Calculated properties

1T-NbTe$_{2}$ (P-3m1)
functional: optB88-vdW
density of states N(E) averaged over approximately E$_{F}$ ± 0.2 eV: 0.704 states/eV per atom
mean Fermi velocity ⟨v$_{F}$⟩: 4.099 10⁵ m/s

RuSi$_{2}$ (Fm-3m)
functional: GGA-PBEsol
density of states N(E) averaged over approximately E$_{F}$ ± 0.2 eV: 0.739 states/eV per atom
mean Fermi velocity ⟨v$_{F}$⟩: 5.619 10⁵ m/s

Li$_{2}$NbOsO$_{6}$ (R3)
functional: GGA-PBEsol
density of states N(E) averaged over approximately E$_{F}$ ± 0.2 eV: 0.439 states/eV per atom
near-E$_{F}$ spin polarization: 43.71 %
largest on-site spin moment: 0.841 Bohr magnetons

CaTiO$_{2}$Te (P3m1)
functional: WC
density of states N(E) averaged over approximately E$_{F}$ ± 0.2 eV: 0.256 states/eV per atom

NbWS2Se2, sheet, +0.75% biaxial strain in its plane
functional: GFN1-xTB (tight binding)
remark: doubtful: it relaxed to a cell whose proportions differ from the given one's by over 8%
density of states N(E) averaged over approximately E$_{F}$ ± 0.2 eV: 0.426 states/eV per atom
strain energy per atom: 1.377 meV/atom
mean in-plane stress (σ$_{xx}$ + σ$_{yy}$)/2 (negative in compression): 0.745 N/m

antiperovskite La$_{3}$InO
functional: r2SCAN+rVV10
density of states N(E) averaged over approximately E$_{F}$ ± 0.2 eV: 0.574 states/eV per atom
G$_{VRH}$: 41.68 GPa
aggregate Young's modulus Y (VRH): 104.9 GPa
second-order elastic constant C$_{11}$: 133.1 GPa
second-order elastic constant C$_{12}$: 42.30 GPa
second-order elastic constant C$_{44}$: 39.36 GPa

TiNbCo$_{6}$ (P4/mmm)
functional: LAK
density of states N(E) averaged over approximately E$_{F}$ ± 0.2 eV: 0.591 states/eV per atom

BaAl4 (I4/mmm)
functional: r2SCAN+rVV10
density of states N(E) averaged over approximately E$_{F}$ ± 0.2 eV: 0.243 states/eV per atom

TaWCo$_{6}$ (P-6m2), uniaxially strained by -2% along [0001]
functional: GGA-PBEsol
density of states N(E) averaged over approximately E$_{F}$ ± 0.2 eV: 0.933 states/eV per atom
applied uniaxial stress (σ > 0 for tension): -9.692 GPa

body-centered cubic Mo
functional: AM05
density of states N(E) averaged over approximately E$_{F}$ ± 0.2 eV: 0.603 states/eV per atom
mean Fermi velocity ⟨v$_{F}$⟩: 8.109 10⁵ m/s
G$_{VRH}$: 129.8 GPa
aggregate Young's modulus Y (VRH): 337.6 GPa
second-order elastic constant C$_{11}$: 502.6 GPa
second-order elastic constant C$_{12}$: 172.6 GPa
measured: shear modulus 116 GPa (bcc), Young's modulus 324 GPa (wire), C11 462 GPa (single crystal, 300 K), C12 172.7 GPa (single crystal)

ordered HgTe$_{0.6}$S$_{0.4}$ (I4/mmm), in the unit cell of In$_{5}$Te$_{3}$S$_{2}$
functional: GGA-PBEsol
density of states N(E) averaged over approximately E$_{F}$ ± 0.2 eV: 0.519 states/eV per atom

Ca$_{2}$In$_{3}$As$_{3}$ (P4mm)
functional: DFT-LDA
density of states N(E) averaged over approximately E$_{F}$ ± 0.2 eV: 0.281 states/eV per atom